First-principles data

Formula, Symmetry, Case, measured, Functional, Result
Ba₅B₃O₉F, Cm, -, "Ba5B3O9F (orthorhombic, Sr5(BO3)3F type, Pnma): optical gap = 5.3 eV (single crystal, 300 K, optical absorption)", r2SCAN, calculated lowest direct bandgap 4.182 eV
Mg₄CsPAs₂, P4/mmm, -, -, AM05, hole effective mass (harmonic mean over directions) 1.044 m_e; shear modulus (VRH average) 21.20 GPa; aggregate Young's modulus Y (VRH) 51.20 GPa; stiffness matrix element C11 82.28 GPa; stiffness matrix element C12 15.58 GPa
Ga₂VO₄, Imma, -, -, CHGNet 0.3.0 (machine-learned potential), K0 142 GPa
SnCdTeSe, P4/mmm, -, -, MS-B86bl, calculated energy band gap 0.0 eV
Pb₅Se₆, C2/m, at the lattice parameters of Sn₅Se₆, -, OFR2, mean density of states in a window of roughly ±0.4 eV centred on EF 0.523 states/eV per atom
C11H12FIN4O3, P1, at 2 GPa, -, rVV10, hole effective mass (harmonic mean over directions) 1.927 m_e
SnHgAg₂STe₃, Cm, biaxially strained by -1.6% in the (010) plane, -, PET-OMat-S (machine-learned potential), average volume per atom 32 A^3/atom
t-ZrO₂, -, shear strain of +1.5% between the [001] and [110] directions, "ZrO2 (tetragonal, P42/nmc): smallest direct gap = 5.87 eV (film, nanostructure, 5 nm layers in Al2O3 nanolaminate, Al2O3 absorption subtracted, optical transmission and reflection)", r2SCAN, calculated lowest direct bandgap 4.682 eV